DFT results

Within DFT-r2SCAN, MgIr8Al7 (No. 123) is found to have a magnetization M of 0.00 μ_B/atom. Within DFT-HSE06, K2PbUO6 (No. 225) is found to have a magnetization M of 0.00 μ_B/atom. Within DFT-r2SCAN, Ir3Ga4Al (No. 118) is found to have a magnetization M of 0.00 μ_B/atom. LiBaN2 (Amm2) was studied in DFT-r2SCAN, where its magnetization M equals 0.00 μ_B/atom. KPdTe (No. 62) was studied in DFT-PBEsol, where its magnetization M equals 0.00 μ_B/atom. Within r²SCAN+rVV10, MgHf4S8 (No. 216) is found to have a magnetization M of 0.00 μ_B/atom. Within r²SCAN+U, Lu3Mn5O14 (No. 166) is found to have a magnetization M of 0.73 μ_B/atom. KBa2HfTe5 (No. 63) was studied in r²SCAN+rVV10, where its magnetization M equals 0.00 μ_B/atom. OsSb2 (Pnnm) was studied in r²SCAN+rVV10, where its magnetization M equals 0.00 μ_B/atom. Within r²SCANh, Si27As4 (No. 217) is found to have a magnetization M of 0.00 μ_B/atom. LiPo4Te3 (No. 221) was studied in r²SCAN+rVV10, where its magnetization M equals 0.00 μ_B/atom. LuScO3 (lutetium scandium oxide) (No. 148) was studied in HSE06+D3, where its magnetization M equals 0.00 μ_B/atom. LaRu2RhB2 (Cmmm) was studied in DFT-r2SCAN, where its magnetization M equals 0.00 μ_B/atom. Within r²SCAN+rVV10, wurtzite Ge0.5Si0.5 (No. 186) is found to have a magnetization M of 0.00 μ_B/atom. Within DFT-PBEsol, KHg2 (Imma) is found to have a magnetization M of 0.00 μ_B/atom. Li2ZrS3 (C2/m) was studied in DFT-r2SCAN, where its magnetization M equals 0.00 μ_B/atom. Within r²SCAN+rVV10, Mg3Pd(OH)6Cl2 (No. 12) is found to have a magnetization M of 0.00 μ_B/atom. Within DFT-r2SCAN, ordered Hf0.2Ti0.8N (No. 87) is found to have a magnetization M of 0.00 μ_B/atom. Within HSEsol, MgIn2O4 (magnesium indate) (No. 91) is found to have a magnetization M of 0.00 μ_B/atom. Within DFT-r2SCAN, Tb2Ni6Al9Sn (P6/mmm) (remark: 4f moments left out) is found to have a magnetization M of 0.00 μ_B/atom. Within DFT-r2SCAN, ordered Hf0.5Zr2.5N4 (No. 8) is found to have a magnetization M of 0.00 μ_B/atom. Within r²SCAN+rVV10, Y5AsTe4 (No. 139) is found to have a magnetization M of 0.00 μ_B/atom. Within optB86b-vdW, CsBa2Ir (No. 63) is found to have a magnetization M of 0.00 μ_B/atom. Within DFT-r2SCAN, La2NdTe3 (No. 189) (remark: 4f moments left out) is found to have a magnetization M of 0.44 μ_B/atom. Within DFT-r2SCAN, tetragonal germanium monophosphide (No. 107) is found to have a magnetization M of 0.00 μ_B/atom. Within DFT-r2SCAN, Hf2Ni2GaAs (No. 122) is found to have a magnetization M of 0.00 μ_B/atom. Ba2PbSbO6 (C2/m) was studied in DFT-r2SCAN, where its magnetization M equals 0.00 μ_B/atom. Within DFT-r2SCAN, Cu3Rh4O8 (No. 166) (remark: the magnetic order is undecided) is found to have a magnetization M of 0.07 μ_B/atom. ZnAl4 (No. 166) was studied in DFT-r2SCAN, where its magnetization M equals 0.00 μ_B/atom. DyNiSi (Pnma) was studied in DFT-r2SCAN (remark: 4f moments left out), where its magnetization M equals 0.00 μ_B/atom. Experimentally, DyNiSi (Pnma) has a saturation moment per atom of 3.033 μB (polycrystal, in a saturating field, 2 K, SQUID magnetization to 50 kOe). GdMnNi4 (No. 216) was studied in DFT-r2SCAN, where its magnetization M equals 0.23 μ_B/atom. Within r²SCAN+rVV10, TlHg3Cd3SnAs3Se12 (No. 1) is found to have a magnetization M of 0.00 μ_B/atom.